Sn$_{4}$SSe$_{2}$Te (R3m) by HISS -> calculated band-gap energy 0.4 eV
AlB$_{2}$As$_{3}$ (I-4m2), 2.5 GPa by DFT-HSE06 -> calculated band-gap energy 1.3 eV
NaLiSrBr₄ (Cm, #8) by DFT-HSE06 -> calculated band-gap energy 5.4 eV
SrAg6F8 (R-3), +1.5% uniaxial strain along [1-100] by RS-DDH -> calculated band-gap energy 3.3 eV
epsilon1-Cu$_{3}$Ge, (010) plane strained biaxially by +3% by PBEsol+D3(BJ) -> calculated band-gap energy 0.0 eV
CoAlGe (P4/nmm), (110) plane strained biaxially by +1% by DFT-HSE06 -> calculated band-gap energy 0.0 eV
HfAuIn (P4/nmm) by TM -> calculated band-gap energy 0.0 eV
LaSnN2I (P21/m), at 2 GPa by r2SCANh -> calculated band-gap energy 1.9 eV
NbAl$_{2}$ (P6/mmm) by DFT-PBEsol -> calculated band-gap energy 0.0 eV
wurtzite SiC, +1.6% axial strain in the [1-100] direction by B1WC -> calculated band-gap energy 3.2 eV; vs lab value: unstrained SiC (2H, P63mc): band gap = 3.2 eV
B2 PdCu (Pm-3m), 4 GPa by DFT-HSE06 -> calculated band-gap energy 0.0 eV; vs lab value: PdCu (Pm-3m) at ambient pressure: band gap = 0 eV (metallic, no gap)
Cs$_{2}$Sn$_{2}$Br$_{3}$Cl$_{2}$I (Amm2) by DD-r2SCANH -> calculated band-gap energy 1.7 eV
TiSiC2 (P-4m2), -1.5% uniaxial strain along [110], other dimensions held by DFT-HSE06 -> calculated band-gap energy 1.6 eV
K$_{2}$NaRhH$_{6}$ (P-3m1) by DFT-HSE06 -> calculated band-gap energy 4.5 eV
Au$_{2}$AgZn (P4/mmm), 3 GPa by DFT-HSE06 -> calculated band-gap energy 0.0 eV
Cs$_{4}$Cu$_{4}$Te$_{3}$Se (Cm), ε = -4.5% along [100], all other strain components zero by r2SCAN+SOC -> calculated band-gap energy 1.6 eV
HfAs$_{2}$O$_{6}$F$_{2}$ (P-3m1) by HSE06+D3 -> calculated band-gap energy 5.9 eV
ScAuS$_{2}$ (P3m1) by DFT-HSE06 -> calculated band-gap energy 2.3 eV
AuAg$_{2}$In (I4/mmm) by DFT-r2SCAN -> calculated band-gap energy 0.0 eV
ordered CdS$_{0.5}$Se$_{0.5}$ (I4$_{1}$/amd) by sX-LDA -> calculated band-gap energy 0.5 eV
Ag3SbSe3 (R3c), on the lattice of Ag3SbS3 by HISS+SOC -> calculated band-gap energy 1.2 eV
Li$_{2}$AgIn (F-43m) by DFT (LDA) -> calculated band-gap energy 0.0 eV
InGaAl₂Sb₃As (Cm, #8) by DFT-HSE06 -> calculated band-gap energy 0.0 eV
In$_{2}$Ga$_{3}$P$_{3}$Te$_{2}$Se (Pmm2) by DFT-r2SCAN -> calculated band-gap energy 0.6 eV